{"formula": "NS2O", "sg": "P-1", "case": "at 4 GPa", "xc": "rVV10", "lowest optical phonon at the zone centre (negative if imaginary) [cm⁻¹]": 44.84}
{"formula": "WZnAl₂", "sg": "I4̄m2", "case": "at 10 GPa", "xc": "HISS", "volume [Å³/atom]": 13.7}
{"formula": "ZrS₂", "sg": "Pbca", "xc": "DFT-LDA", "volume [Å³/atom]": 18.8}
{"formula": "Hg2Zn3SSe4", "sg": "R3m", "case": "on the lattice of Cd2Zn3SSe4", "xc": "HSE06 hybrid DFT", "calculated smallest direct gap [eV]": 0.974}
{"formula": "BaAcGaO₄", "sg": "I4mm", "xc": "r2SCAN meta-GGA", "remark": "without LO-TO splitting", "top optical phonon [cm-1]": 547}
{"formula": "AgTlGeF6", "sg": "P312", "xc": "r2SCAN meta-GGA", "volume [Å³/atom]": 17.8}
{"formula": "Ti2Mo", "sg": "I4/mmm", "xc": "r2SCAN meta-GGA", "volume [Å³/atom]": 16.4}
{"formula": "MgZrIrCo", "sg": "F4̄3m", "xc": "HSE12", "calculated band gap [eV]": 0.00}
{"formula": "HfPd2Mg", "sg": "P63/mmc", "xc": "DFT (PBEsol)", "volume [Å³/atom]": 17.3}
{"formula": "SrPdAgGe₂", "sg": "F222", "xc": "HSE06 hybrid DFT", "calculated band gap [eV]": 0.00}
{"formula": "SnGe", "sg": "P6̄m2", "case": "-3% uniaxial strain along [0001]", "xc": "SCAN", "density of states within about 0.2 eV of the Fermi level [states/eV per atom]": 0.046}
{"formula": "luzonite-type InGa₃N₄", "case": "+2% uniaxial strain along [110]", "xc": "CAM-B3LYP", "calculated smallest direct gap [eV]": 4.919, "measured": "InGa3N4 (alloy, P63mc): band gap = 2.55 eV (film, 105 nm, 295 K, optical transmission)"}
{"formula": "Zn₂AsBr", "sg": "I4̄2d", "xc": "DFT (PBEsol)", "volume [Å³/atom]": 24.4}
{"formula": "Pt₂IrSi₃", "sg": "P4/mmm", "xc": "r2SCAN meta-GGA", "remark": "without LO-TO splitting", "top optical phonon [cm-1]": 317}
{"formula": "TaCoAl", "sg": "Imma", "xc": "PBEsol+DMFT", "calculated band gap [eV]": 0.00}
{"formula": "CsPbCO₃F", "sg": "P6̄m2", "case": "+0.5% biaxial strain in the (0001) plane", "xc": "HSE06 hybrid DFT", "lattice constant a [Å]": 5.470, "lattice constant c [Å]": 4.985, "density [g/cm³]": 5.388, "mean distance to the nearest neighbour [Å]": 1.891, "shortest distance from C to its first shell of neighbours [Å]": 1.283, "longest distance from C to its first shell of neighbours [Å]": 1.283, "measured": "unstrained CsPbCO3F (P-6m2): a = 5.389, c = 5.107 Å (293 K, diffraction)"}
{"formula": "BaAl₂Te₄", "sg": "Cccm", "xc": "r2SCAN meta-GGA", "lowest optical phonon at the zone centre (negative if imaginary) [cm⁻¹]": 30.21, "mean lattice thermal conductivity at 300 K [W/(m K)]": 1.599, "mean lattice thermal conductivity at 300 K with a single isotope of each element [W/(m K)]": 1.616}
{"formula": "LiZnSbO₄", "sg": "I4̄", "xc": "DFT (PBEsol)", "remark": "doubtful", "hole mass (harmonic mean over directions) [m_e]": 4.450}
{"formula": "HfZrTiTeS5", "sg": "P1", "xc": "DD-RSH-CAM", "calculated smallest direct gap [eV]": 1.589}
{"formula": "V₂Pt₃", "sg": "I4/mmm", "xc": "r2SCAN meta-GGA", "density of states within about 0.2 eV of the Fermi level [states/eV per atom]": 0.648}
{"formula": "LaCo2PtAl2", "sg": "Cccm", "xc": "r2SCAN meta-GGA", "transverse speed of sound in a polycrystal [km/s]": 2.985, "elastic Debye temperature [K]": 390.5}
{"formula": "Li₃InAg₂At₆", "sg": "P31m", "xc": "r2SCAN meta-GGA", "calculated band gap [eV]": 2.49}
{"formula": "Cd₃ZnTe₄", "sg": "P4̄m2", "xc": "PET-MAD-S 1.6 (machine-learned potential)", "mean lattice thermal conductivity at 300 K [W/(m K)]": 4.668, "lattice thermal conductivity across the c axis at 300 K [W/(m K)]": 5.089, "lattice thermal conductivity along the c axis at 300 K [W/(m K)]": 3.827, "mean lattice thermal conductivity at 300 K with a single isotope of each element [W/(m K)]": 4.754}
{"formula": "Ga₄AlN₄P", "sg": "R3m", "xc": "HSE06 hybrid DFT", "density of states within about 0.2 eV of the Fermi level [states/eV per atom]": 0.044}